SiC4H8Br4 (P21/m); HSE06; theoretical lowest direct bandgap 5.48 eV
Ag<sub>2</sub>HgS<sub>2</sub>SiTe<sub>2</sub> (C2); HSE06; theoretical lowest direct bandgap 1.20 eV; bandgap calculated with spin–orbit coupling (SOC) 1.06 eV
GeIn<sub>2</sub>MgN<sub>4</sub> (Pc); HSE06; theoretical lowest direct bandgap 2.12 eV
As<sub>2</sub>CoO<sub>6</sub> (P-31m); HSE06; theoretical lowest direct bandgap 4.29 eV; calculated density 5.68 g/cc; energy relative to the most stable decomposition products -47 meV/atom
AgScSe<sub>2</sub> (P-3m1); HSE06+D3; theoretical lowest direct bandgap 2.02 eV; bandgap calculated with spin–orbit coupling (SOC) 1.20 eV; calculated density 6.24 g/cc; energy relative to the most stable decomposition products -28 meV/atom [experimental value: AgScSe2 (orthorhombic, AgErSe2 type, P212121): density 5.33 g/cm³ (X-ray density)]
O<sub>3</sub>Se (Ama2); HSE06; theoretical lowest direct bandgap 4.10 eV
InLiSe<sub>2</sub> (R-3m); HSE06; theoretical lowest direct bandgap 1.89 eV; calculated density 5.39 g/cc; energy relative to the most stable decomposition products 91 meV/atom [experimental value: InLiSe2 (orthorhombic, Pna21): band gap 2.86 eV (direct), density 4.47 g/cm³]
Mg<sub>3</sub>N<sub>4</sub>W (Pmn2<sub>1</sub>); HSE06; theoretical lowest direct bandgap 4.99 eV
Ag2Al2Te3S (C2); HSE06+D3; theoretical lowest direct bandgap 2.25 eV; bandgap calculated with spin–orbit coupling (SOC) 2.13 eV; calculated density 5.31 g/cc; energy relative to the most stable decomposition products 46 meV/atom
Ga<sub>2</sub>MoO<sub>6</sub> (P4<sub>2</sub>/mnm); HSE06; theoretical lowest direct bandgap 2.00 eV
B<sub>2</sub>CsO<sub>6</sub>Ta (Pmn2<sub>1</sub>); HSE06; theoretical lowest direct bandgap 5.38 eV; calculated density 4.89 g/cc; energy relative to the most stable decomposition products -23 meV/atom
CuGaS<sub>4</sub>Sn (Imma); HSE06; theoretical lowest direct bandgap 1.62 eV
BaCuFS (P4/nmm); HSE06; theoretical lowest direct bandgap 2.76 eV; bandgap calculated with spin–orbit coupling (SOC) 2.76 eV [experimental value: band gap 3.2 eV (optical measurement), band gap 3.2 eV (298 K, bulk sample, undoped)]
CoO<sub>4</sub>Rh<sub>2</sub> (Fd-3m); HSE06; theoretical lowest direct bandgap 2.74 eV; bandgap calculated with spin–orbit coupling (SOC) 2.72 eV; calculated density 7.12 g/cc; energy relative to the most stable decomposition products -93 meV/atom
CdP<sub>2</sub>Sn chalcopyrite; HSE06; theoretical lowest direct bandgap 1.17 eV; calculated density 4.77 g/cc; energy relative to the most stable decomposition products -17 meV/atom [experimental value: band gap 1.17 eV (chalcopyrite, direct, lowest interband transition A), density 4.86 g/cm³ (chalcopyrite, from lattice constants)]
double perovskite Ba<sub>2</sub>NiO<sub>6</sub>W; HSE06; theoretical lowest direct bandgap 4.63 eV [experimental value: band gap 3.2 eV (powder, UV-visible diffuse reflectance)]
AlPS<sub>4</sub> (P222); HSE06; theoretical lowest direct bandgap 3.86 eV
AsSe<sub>2</sub> (C2); HSE06; theoretical lowest direct bandgap 2.18 eV
LuTa7O19 (P-6c2); HSE06; theoretical lowest direct bandgap 4.88 eV
perovskite GdO<sub>3</sub>Ti; r²SCAN; theoretical lowest direct bandgap 0.19 eV; bandgap calculated with spin–orbit coupling (SOC) 0.07 eV
CrCuSe<sub>4</sub>Zr (Imma); r²SCAN; theoretical lowest direct bandgap 0.07 eV
F<sub>6</sub>IrNa<sub>2</sub> (P-31m); HSE06; theoretical lowest direct bandgap 2.20 eV
Zn2ZrO4 (P4322); HSE06; theoretical lowest direct bandgap 4.71 eV
dolomite-type C<sub>2</sub>MgO<sub>6</sub>Sr; HSE06; theoretical lowest direct bandgap 7.27 eV